Calculated properties

crystal  symmetry  system  theory  remark  result  lab value
cubic Laves phase HoRh2  -  -  SCAN  -  formation energy -0.8 eV/atom  -
CsCl-type TlBr  Pm-3m  -  r2SCAN0  -  elastic constant C33 42.3 GPa; elastic constant C44 8.5 GPa; elastic constant C66 8.5 GPa  C44 7.56 GPa (cubic, single crystal, 293 K)
monoclinic EuPO4  #14  -  HSE06  -  calculated least direct gap 2.95 eV  -
hcp Y  -  -  r2SCAN0  -  bulk modulus 45 GPa  bulk modulus 41.2 GPa (hexagonal)
EuMnO3  Pnma  -  HSEsol  -  magnetic moment 0.4 μB/atom  -
orthorhombic YAlO3  -  -  r2SCAN  -  static dielectric constant 17  static permittivity 16 (300 K, at 10 GHz)
Cu2O(SO4)  C2/m  -  r2SCAN0  -  calculated least direct gap 5.15 eV  -
ceria (CeO2)  #225  -  PBE  -  bulk modulus 174 GPa  bulk modulus 220 GPa (powder, high-pressure synchrotron X-ray diffraction)
MnI2  P-3m1  -  BLYP  it relaxed far from the starting structure  volume 65 Å³/atom  -
B-type Sm2O3  -  on the r2SCAN structure  HISS  4f levels left out  calculated band gap 6.0 eV  Sm2O3 (B-form, C2/m): optical gap 5.04 eV (film, 298 K, UV absorption edge)
rhombohedral Zn2In2S5  #160  -  r2SCAN+D3  -  calculated least direct gap 0.39 eV  band gap 2.65 eV (IIIa, 77 K, direct, E perpendicular to c, reflection)
diamond cubic Si  Fd-3m  -  HSEsol  -  isotropic shear modulus 68.2 GPa; isotropic Young's modulus 167 GPa; isotropic Poisson's ratio 0.225; elastic constant C11 171 GPa; elastic constant C12 66.0 GPa; elastic constant C13 66.0 GPa  shear modulus 63.7 GPa (300 K, sqrt(C44(C11-C12)/2) from single-crystal constants), Young's modulus 170 GPa, Poisson's ratio 0.28 (cubic), C11 165.8 GPa (single crystal, 300 K), C12 63.9 GPa (cubic, single crystal, 298 K), C13 63.9 GPa (single crystal, literature standard; sample axes, axes 1 and 2 not cube axes)
CsCl-type CoAl  -  -  PBE  -  bulk modulus 181 GPa  bulk modulus 162 GPa
rhombohedral GeTe  -  -  PBE  -  formation energy -0.1 eV/atom  formation enthalpy -33.5 kJ/mol
L12 Ni3Si  -  -  HSEsol  -  formation energy -0.5 eV/atom  formation enthalpy -148.5 kJ/mol (L12)
chalcopyrite AgInS2  -  on the r2SCAN structure  B3LYP  -  calculated band gap 1.7 eV  band gap 1.9 eV (chalcopyrite, direct, at unspecified low temperature, electroreflectance)
cubic La2O3  -  -  BEEF-vdW  -  formation energy -3.5 eV/atom  La2O3 (hexagonal, P-3m1): formation enthalpy -428.6 kcal/mol (298 K)
chalcopyrite-type ZnSnSb2  -  -  HSE06, corrected for spin-orbit coupling  -  formation energy -0.1 eV/atom  -
B1 NaF  -  -  HSE06+D3  -  highest phonon at Γ with LO-TO splitting 436 cm⁻¹; LO phonon at Γ 436 cm⁻¹  zone-centre LO phonon 418 cm⁻¹ (cubic)
AlB2-type ZrB2  P6/mmm  -  r2SCAN+D4  -  isotropic shear modulus 243 GPa; isotropic Young's modulus 549 GPa; isotropic Poisson's ratio 0.130; elastic constant C11 588 GPa; elastic constant C12 55.4 GPa; elastic constant C13 123 GPa  shear modulus 221 GPa, Young's modulus 490 GPa, Poisson's ratio 0.15 (hexagonal), C11 568 GPa (hexagonal), C12 56.9 GPa (single crystal, 300 K), C13 121 GPa (hexagonal)
calcite-type MnCO3  -  -  BLYP, Reuss's bound, as under hydrostatic pressure  -  bulk modulus 86 GPa  bulk modulus 108 GPa (compression equation of state)
monoclinic PbCrO4  #14  -  r2SCAN  -  elastic constant C33 69.4 GPa; elastic constant C44 26.9 GPa; elastic constant C66 17.5 GPa  -
monoclinic Pb2VO2(SeO3)2Cl  #4  -  rVV10  -  calculated least direct gap 1.41 eV  -
A15 Cr3Si  -  -  PBE  -  formation energy -0.3 eV/atom  formation enthalpy -138 kJ/mol, or -0.357 eV/atom (298 K)